First-principles data

| Compound | Space group | System | Functional | Remark | Result | measured |
|---|---|---|---|---|---|---|
| NbGe | Pnma | - | DFT (PBEsol) | - | computed band gap Eg 0.00 eV | - |
| Cs₃Sc(BO₃)₂ | P2₁/c | - | r2SCAN meta-GGA | - | formation energy from the elements -2.63 eV atom⁻¹ | - |
| CsMoOBr₃F₂(41̄0) slab | P1̄ | - | r²SCAN+rVV10 | perhaps lowered by a distortion | surface energy 0.14 J m-2 | - |
| SrYTi₂O₆ | Pc | - | r²SCAN+U | - | bulk elastic modulus 177 GPa | - |
| Sr₆Ca₂MgTe₉ | P3̄m1 | - | r2SCAN meta-GGA | - | atomic volume 35.2 Å³/atom | - |
| Mg3VS4 | I4/mmm | temperature: 300, grain: 20 | Boltzmann equation in r²SCAN+rVV10 | - | average phonon linewidth-to-frequency ratio at 300 K from the Boltzmann transport equation with r2SCAN 1.00 %; proportion of κL due to wave-like phonon tunnelling at 300 K (Boltzmann equation, r2SCAN) 2.29 % | - |
| NdOF | Pnma | - | HSE06 hybrid DFT | 4f levels left out | computed smallest valence-to-conduction band separation at the same k-point 6.73 eV; computed band gap including spin-orbit coupling 6.57 eV | - |
| ScHO | P2₁/c | temperature: 300, mass of: H, mass: 19.0 | Boltzmann equation in the hybrid HSE06, with H's mass set to 19 | - | relative coherence contribution to the lattice thermal conductivity at 300 K (BTE, HSE06, mass of one element modified) 5.12 %; Γ_4ph/Γ_total of heat-carrying modes (300 K, BTE, HSE06, modified mass for one element) 8.1 %; 50% heat accumulation mean free path Λ50 at 300 K from the Boltzmann transport equation (HSE06, mass substitution on one element) 10.8 nm; HSE06 phonon BTE thermal conductivity in the a direction at 300 K with a modified mass for one atomic species 6.68 W/m·K; κph,b (300 K, HSE06 BTE, modified mass for one atomic species) 8.70 W/m·K; c-axis κL at 300 K (HSE06, phonon BTE, one element's mass modified) 10.78 W/m·K | - |
| ScCoSn | P-62m | double counting: fixed, bands: r2scan, kelvin: 600 | r²SCAN+DMFT at 600 K with a fixed double counting, paramagnetic, with an assumed rate for phonons | with mostly assumed scattering | electrical resistivity at 600 K from dynamical mean-field theory 85 μΩ·cm; S (DMFT, 600 K) -26 μV/K | - |
| rutile SnO₂ | - | temperature: 300 | Boltzmann equation in PET-MAD, on a structure that the potential relaxed and DFT didn't | - | relative coherence contribution to the lattice thermal conductivity at 300 K (BTE, machine-learned potential) 0.00 %; 4ph share of the total scattering rate of heat-carrying phonons at 300 K (phonon BTE with an ML potential) 4.0 %; thermal-conductivity-weighted median phonon mean free path at 300 K from the BTE with a machine-learning interatomic potential 67.4 nm; lattice thermal conductivity along the a axis at 300 K from the Boltzmann transport equation with a machine learning interatomic potential 37.55 W/m·K; MLIP-based phonon thermal conductivity in the b direction at 300 K from Boltzmann transport theory 37.55 W/m·K; c-axis lattice thermal conductivity at 300 K from the Boltzmann transport equation with a machine-learned potential 59.66 W/m·K | thermal conductivity = 55 W/(m K) (rutile, in the basal plane), thermal conductivity = 98 W/(m K) (along c, 300 K) |
| AgCu₃O₂ | Ibam | - | r²SCAN+U | - | shear modulus 5 GPa; elastic modulus 13 GPa | - |
| Sr₂PdTiO₅ | Cmcm | - | r2SCAN meta-GGA | - | formation energy from the elements -2.73 eV atom⁻¹ | - |
| Cu₆Zn₂Al | Immm | - | r2SCAN meta-GGA | - | D_calc 8.18 g/cc; decomposition energy (negative if stable) 18 meV atom⁻¹; atomization energy per atom 3.44 eV atom⁻¹; D(EF) 0.27 per eV per atom | - |
| FeC₂ | P6̄m2 | - | r2SCAN meta-GGA | - | bulk elastic modulus 327 GPa | - |
| L12 Co₃Pt | - | - | r2SCAN meta-GGA | - | D_calc 12.64 g/cc; decomposition energy (negative if stable) 31 meV atom⁻¹; atomization energy per atom 5.02 eV atom⁻¹; D(EF) 0.61 per eV per atom | - |
| Li2TeO4 | P4122 | - | r2SCAN meta-GGA | - | atomic volume 10.8 Å³/atom | volume = 10.82 Å³/atom (diffraction) |
| ScMg₃B₈ | P6/mmm | - | phonons alone in r²SCAN, at 300 K | - | r2SCAN electron mean free path at 300 K 13.6 nm | - |
| Sc₃O | P6₃22 | - | r2SCAN meta-GGA | - | formation energy from the elements -1.57 eV atom⁻¹ | - |
| Ba₉Pb₁₆Zr₆Ti₂O₂₅Se₂S₁₄(010) slab | Fmm2 | - | r2SCAN meta-GGA | - | surface energy 0.22 J m-2 | - |
| TlCuHfTe₃ | Pnma | - | AMSET without the carriers' screening of phonons (r²SCAN's bands fitted to HSE06's, with spin-orbit coupling) | - | relative contribution of polar optical phonons to electron scattering in the pure crystal at 600 K 96 %; best-to-worst-axis S²σ ratio at 600 K from AMSET, at the electron concentration that maximizes the best-axis S²σ 679.1; AMSET-calculated best-axis power factor (PF) at 600 K, maximized over electron concentration 28.2 μW/(cm K²); electrical conductivity at an electron concentration of 10¹⁹ cm⁻³ and 600 K (AMSET) 19 S/cm; electron drift mobility μ computed using AMSET at a carrier density of 10¹⁹ cm⁻³ and 600 K 12 cm2/V·s | - |
| Ba₅Pd₄Cu₄ | R3̄m | - | r²SCAN+rVV10 | - | shear modulus 11 GPa; elastic modulus 29 GPa | - |
| CuFeSeS | Pmm2 | temperature: 300 | Boltzmann equation in r²SCAN | - | mean phonon Γ/ω (r2SCAN, 300 K) 2.1 %; proportion of κL due to wave-like phonon tunnelling at 300 K (Boltzmann equation, r2SCAN) 1.00 % | - |
| SnTe | Pnma | temperature: 600, bands: hse06, carriers: electrons, doping: 19 | strained cells' levels (r²SCAN, without spin-orbit coupling) | - | conduction-band deformation potential 4.4 eV | - |
| NiAs-type ScTe | - | - | r2SCAN meta-GGA | - | atomic volume 25.7 Å³/atom | - |
| MgZn₄O₅ | I4/m | - | r2SCAN meta-GGA | - | D_calc 6.30 g/cc; decomposition energy (negative if stable) 80 meV atom⁻¹; atomization energy per atom 4.00 eV atom⁻¹ | - |
| Cd₂HfNbO₆ | R3̄ | - | r2SCAN meta-GGA | - | bulk elastic modulus 101 GPa | - |
| MgHf₃N₄ | Pm3̄m | - | r2SCAN meta-GGA | - | formation energy from the elements -1.86 eV atom⁻¹ | - |
| ramsdellite MnO₂ | Pnma | double counting: following, bands: pbesol, kelvin: 600, wavelength: 633 | PBEsol+DMFT at 600 K with no U on the anions, paramagnetic, at long wavelengths | - | DMFT refractive index n in the long-wavelength limit 2.87 | MnO2 (pyrolusite, P42/mnm): refractive index = 2.4 (at 589 nm) |
| AgIn₃Te₅ | R3 | - | r²SCAN+rVV10 | - | atomic volume 34.3 Å³/atom | - |
| NaNbTe₂ | P6₃/mmc | - | r2SCAN meta-GGA | - | formation energy from the elements -0.76 eV atom⁻¹ | - |
| InGaS₂(112̄0) slab | P6₃mc | - | r²SCAN+rVV10 | - | surface energy 0.84 J m-2 | - |
| LuCdF₅ | C2/c | - | PBE0 | - | clamped-ion dielectric permittivity ε(∞) 2.11; frequency of the lowest-lying optic mode at the zone centre 51 cm^-1; frequency of the highest optical mode at the Γ point (LO–TO splitting included) 572 cm^-1 | - |